DFT results

trigonal GaAl$_{2}$P$_{2}$As in P3m1 (at 1 GPa) was studied in TASK, where its calculated band gap equals 2.3 eV.
Within DFT (PBEsol), tetragonal Ti$_{2}$Cu$_{3}$Ga in P4/mmm is found to have a spin polarisation near the Fermi level of -6.73 %, a modulus of rigidity (Hill average) of 27.55 GPa, an E$_{VRH}$ of 77.30 GPa, a C11 of 136.8 GPa, a C12 of 123.1 GPa and a C13 of 134.5 GPa.
Within PBEsol+U, D03 Mg$_{3}$Nd is found to have a calculated band gap of 0.0 eV.
Within optPBE-vdW, NbCr2C2N in Amm2 (on the lattice of NbW2C2N) is found to have a density of states within about 0.2 eV of the Fermi energy of 0.370 states/eV per atom.
wolframite-type indium vanadate in P2/c (+1.5% biaxial strain in the (100) plane, other dimensions held) was studied in HSE12s, where its calculated band gap equals 3.2 eV.
tetragonal ScLa$_{2}$Ga$_{3}$ in P4/mmm was studied in HSE06 hybrid DFT, where its calculated band gap equals 0.0 eV.
Mg3ZnSe4 in R-3m (at 5 GPa) was studied in PET-OMat-S (machine-learned potential), where its V/N equals 19 Å³ per atom.
Within PET-OMat-S+D3(BJ) (machine-learned potential), B-V2O5 in C2/c is found to have a highest Γ-point phonon frequency of the simulation cell of 906.5 cm^-1.
rhombohedral Ru$_{2}$GeO in R3m was studied in DFT-LDA, where its formation energy from the elements equals -0.2 eV/atom.
Within PET-OMat-S (machine-learned potential), orthorhombic NbWAl in Imma is found to have a V/N of 17 Å³ per atom.
Within HSE06 hybrid DFT, Be4SeTe3 in P-4m2 is found to have a formation energy from the elements of -0.6 eV/atom.
Within MS1, tetragonal CaAg$_{2}$S$_{2}$ in I4/mmm is found to have a formation energy from the elements of -0.7 eV/atom.
Within DFT (PBEsol), orthorhombic Au$_{2}$Ni$_{3}$AgIn$_{2}$ in C222 is found to have a V/N of 15 Å³ per atom.
Within Stillinger-Weber (force field), rhombohedral HgZn$_{3}$Se$_{2}$Te$_{2}$ in R3m is found to have a V/N of 27 Å³ per atom.
cubic FrCsAgAlCl$_{6}$ in F$\bar{4}$3m was studied in r2SCAN meta-GGA (remark: without LO-TO splitting), where its ω$_{max}$(Γ) equals 303 cm^-1.
orthorhombic LaAuS$_{2}$ in Pnnm was studied in PET-OMat-S (machine-learned potential), where its modulus of rigidity (Hill average) equals 16.41 GPa, its E$_{VRH}$ equals 44.13 GPa, its Poisson's ratio ν$_{H}$ in the Hill approximation equals 0.344, its longitudinal acoustic velocity (polycrystalline average) equals 3.291 km/s, its v$_{t}$ (polycrystal) equals 1.603 km/s and its Debye temperature from elastic constants equals 181.0 K.
Within HSE06+BSE, rhombohedral KLuO$_{2}$ in R3m is found to have a real part of the complex refractive index at 589 nm with excitonic effects of 1.927.
Within DFT (PBEsol), K2NiF4-type C2S (+2.4% uniaxial strain along [110]) is found to have a static dielectric constant of 18.
Within r2SCAN meta-GGA, tetragonal CoPdCu$_{2}$N in P4/mmm (remark: doubtful: the run may have ended in a false, metastable or unconverged electronic or spin state) is found to have a V/N of 11 Å³ per atom.
Within r2SCAN+D3(BJ), trigonal RbMgRhCl$_{6}$ in P312 is found to have a min. optical phonon freq. at Γ (imag. as negative) of 62.13 cm^-1, a mean high-frequency relative permittivity of 2.981, a static refractive index n(0) averaged over directions of 1.726 and a n$_{e}$ − n$_{o}$ of -0.170.
Within HSE06 hybrid DFT, cubic MgTiIrGa in F$\bar{4}$3m is found to have a V/N of 15 Å³ per atom.
kotulskite (palladium monotelluride) (-0.5% biaxial strain in the (0001) plane) was studied in N12, where its density of states within about 0.2 eV of the Fermi energy equals 0.506 states/eV per atom, its Fermi-surface average of v$_{F}$ equals 5.893 10⁵ m/s, its strain energy equals 0.657 meV/atom and its average in-plane stress (tensile positive) equals -0.869 GPa.
cubic LiNbIrTl in F$\bar{4}$3m was studied in BEEF-vdW (remark: without LO-TO splitting), where its ω$_{max}$(Γ) equals 420 cm^-1.
Mg2Cd3ZnTe6 in P-4m2 was studied in r2SCAN meta-GGA (remark: without LO-TO splitting), where its ω$_{max}$(Γ) equals 286 cm^-1.
chalcopyrite CdGeP2 in I-42d (-1% biaxial strain in the (110) plane) was studied in DFT-LDA, where its calculated band gap equals 0.7 eV. When unstrained CdGeP2 (chalcopyrite, I-42d) is measured, the band gap is 1.8 eV (298 K).
Within MACE-MPA-0+D3(BJ) (machine-learned potential), SbAs3O2S4 in Cm is found to have a formation energy from the elements of -0.5 eV/atom.
orthorhombic Ga$_{5}$PAsSb$_{3}$ in Imm2 was studied in PET-OMAD-S (machine-learned potential), where its Debye temperature from elastic constants equals 269.7 K.
BiAlSb2S6 in R3m was studied in r2SCAN+D3(BJ)-ATM, where its formation energy from the elements equals -0.5 eV/atom.
Within PBEsol+DMFT, rhombohedral CoNi$_{2}$Pd in R$\bar{3}$m is found to have a highest long-lived on-site d-electron moment in the paramagnetic (PM) phase of 1.314 μB, a largest unscreened (instantaneous) d-shell local moment of 1.791 μB and a mass enhancement m*/m of 2.913.
TaCu2Al3 in P4mm was studied in MS-B86bl, where its density of states within about 0.2 eV of the Fermi energy equals 0.453 states/eV per atom.
Within r2SCAN+rVV10, Nb3Au2 in I4/mmm (+2.4% biaxial strain in the (001) plane, other dimensions held) is found to have a calculated band gap of 0.0 eV.
Within HSE06 hybrid DFT, In4GaN5 in Imm2 is found to have a calculated minimum direct band gap of 0.806 eV. Experiment gives Ga0.2In0.8N (alloy, P63mc) a band gap of 0.98 eV (film, 10 K, photoluminescence).